| compound | symmetry | system | method | remark | optical index n | linear birefringence | lab value |
|---|---|---|---|---|---|---|---|
| chalcopyrite zinc silicon diarsenide | - | r2SCAN-optimized structure | r2SCAN with independent particles and G0W0's gap | at long wavelengths | 3.17 | 0.0193 | refractive index 3.1 (experimental value quoted from a compilation) |
| sellaite (magnesium difluoride) | - | - | HSE06 | of the electrons alone, at long wavelengths | 1.38 | 0.0121 | refractive index 1.35 (at 4300 nm, Irtran-1), size of the birefringence 0.012 (single crystal, green light, optically positive) |
| orthorhombic CaTa2O6 (calcium metatantalate) | #62 | - | HSE06+D3 | of the electrons alone, at long wavelengths | 2.07 | 0.151 | - |
| hübnerite (manganese(II) tungstate) | - | r2SCAN-optimized structure | HSE06 | on the structure from r²SCAN, of the electrons alone, at long wavelengths | 2.21 | 0.157 | refractive index 2.22 (huebnerite, at 589 nm), size of the birefringence 0.13 (hübnerite, single crystal, at 589 nm) |
| rock-salt AgCl | Fm-3m | - | RPBE | of the electrons alone, at long wavelengths | 2.13 | 0.000 | refractive index 2.071 (at 589.3 nm) |
| scheelite-type strontium tungsten oxide | - | - | r2SCAN+D3 | of the electrons alone, at long wavelengths | 1.84 | 0.00954 | refractive index 1.8853 (scheelite, single crystal, at 589.3 nm, along c, minimum deviation prism) |
| rutile MnF2 | P42/mnm | - | PBE+D3 | D3 may have made this false; of the electrons alone, at long wavelengths | 1.70 | 0.00759 | refractive index 1.4 (single crystal, at 6000 nm), size of the birefringence 0.029 (at 632 nm) |
| tetragonal ZrO2 (zirconium oxide) | #137 | - | HSEsol | of the electrons alone, at long wavelengths | 2.19 | 0.0884 | ZrO2 (baddeleyite, P21/c): size of the birefringence 0.07 (single crystal, at 589 nm); ZrO2 (tetragonal, P42/nmc): refractive index 2.05 (film, visible region, approximate) |
| 2H-SnS2 | P-3m1 | - | LDA | of the electrons alone, at long wavelengths | 2.99 | 0.262 | refractive index 2.85 (in the basal plane), size of the birefringence 0.69 (CdI2 type, single crystal, at 690 nm) |
| perovskite BaZrS3 | Pnma | - | HSE06+D3 | of the electrons alone, at long wavelengths | 2.78 | 0.0257 | - |
| wurtzite cadmium(II) selenide | #186 | - | HSE06 | of the electrons alone, at long wavelengths | 2.45 | 0.0174 | refractive index 2.5 (single crystal, at 10000 nm), size of the birefringence 0.019 (wurtzite, single crystal) |
| ferroelectric LN | - | - | B3LYP | of the electrons alone, at long wavelengths | 2.13 | 0.0671 | refractive index 2.2 (at 1060 nm, 298 K), size of the birefringence 0.086 (single crystal, at 633 nm) |
| wurtzite BeO | P63mc | on the r2SCAN structure | r2SCAN with independent particles and HSE06's gap, at long wavelengths | - | 1.68 | 0.0130 | refractive index 1.719 (hexagonal, 293 K), size of the birefringence 0.015 (bromellite, at 589 nm) |
| gahnite (zinc aluminate) | - | after r2SCAN+rVV10 structural relaxation | r²SCAN | of the electrons alone, at long wavelengths | 1.79 | 0.000 | refractive index 1.79 (spinel, at 589 nm, mineral gahnite) |
| orthoferrite TbFeO3 | - | - | PBE0 | of the electrons alone, at long wavelengths | 2.23 | 0.0466 | - |
| monoclinic Al2Mo3O12 (aluminium molybdate) | #14 | - | GGA-PBE | of the electrons alone, at long wavelengths | 1.77 | 0.0235 | - |
| monoclinic Li2SO4·H2O | #4 | - | BLYP | of the electrons alone, at long wavelengths | 1.48 | 0.0295 | refractive index 1.477 (monoclinic, at 589 nm, middle principal value), size of the birefringence 0.025 (single crystal, at 532 nm) |
| orthorhombic BaSO4 (barium sulphate) | #62 | - | BLYP | of the electrons alone, at long wavelengths | 1.65 | 0.0132 | refractive index 1.637 (barite, at 589 nm, mean index), size of the birefringence 0.012 (baryte, single crystal, at 589 nm) |
| α-germanium(II) sulfide | - | - | GGA-PBEsol | of the electrons alone, at long wavelengths | 4.04 | 0.207 | refractive index 3.267 (at 589 nm) |
| cubic NaBa4Sb3O12 | #229 | - | r2SCAN+D3 | of the electrons alone, at long wavelengths | 1.99 | 0.000 | - |
| wurtzite aluminium nitride | #186 | - | revPBE+D3 | of the electrons alone, at long wavelengths | 2.12 | 0.0532 | refractive index 2.2 (wurtzite, 300 K) |
| antifluorite dimagnesium germanide | - | - | BLYP | of the electrons alone, at long wavelengths | 4.13 | 0.000 | refractive index 3.73 |
| cadmium thiochromite thiospinel | - | - | revPBE | of the electrons alone, at long wavelengths | 3.14 | 0.000 | refractive index 2.84 (spinel, at 10000 nm, 298 K, ellipsometry) |
| BeAl2O4 | Pnma | - | BLYP | of the electrons alone, at long wavelengths | 1.76 | 0.00945 | refractive index 1.748 (chrysoberyl, natural mineral), size of the birefringence 0.009 (chrysoberyl, single crystal, approximate) |
| wolframite-type MnMoO4 | P2/c | on the r2SCAN+rVV10 structure | HSE06 | on the structure from r²SCAN+rVV10, of the electrons alone, at long wavelengths | 2.54 | 0.291 | MnMoO4 (C2/m): refractive index 2.11 (mean index, strongly birefringent) |
| tetragonal Ba2TbNbO6 | #87 | after r2SCAN+rVV10 structural relaxation | r²SCAN | of the electrons alone, at long wavelengths | 2.12 | 0.0150 | - |
| tetragonal Li2B4O7 (dilithium tetraborate) | #110 | - | r2SCAN0 | of the electrons alone, at long wavelengths | 1.55 | 0.0498 | refractive index 1.6088 (at 633 nm, in the basal plane), size of the birefringence 0.055 (at 1014 nm) |
| cubic boron nitride | - | - | RPBE | of the electrons alone, at long wavelengths | 2.15 | 0.000 | refractive index 2.117 (cubic (zincblende), at 589 nm, 300 K); BN (hexagonal layered (hBN), P63/mmc): size of the birefringence 0.9 (single crystal, at 250 nm, optically negative, imaging spectroscopic ellipsometry) |
| rock-salt lithium fluoride | - | r2SCAN-optimized structure | r2SCAN with independent particles and r2SCAN's gap, at 589 nm | - | 1.41 | 0.000 | refractive index 1.445 (single crystal, at 193.5 nm) |
| brucite (magnesium dihydroxide) | - | - | revPBE | of the electrons alone, at long wavelengths | 1.51 | 0.0267 | refractive index 1.58 (brucite, at 589 nm), size of the birefringence 0.02 (brucite, at 589 nm, uniaxial positive) |
| zinc-blende boron monoarsenide | - | - | BLYP | of the electrons alone, at long wavelengths | 3.13 | 0.000 | refractive index 3.04 (at 908 nm, Fabry-Perot interference) |
| cubic C (carbon) | #227 | r2SCAN-optimized structure | GGA-PBEsol | on the structure from r²SCAN, of the electrons alone, at long wavelengths | 2.42 | 0.000 | refractive index 2.42 (diamond, at 514.5 nm); C (graphite, P63/mmc): size of the birefringence 0.5 (single crystal) |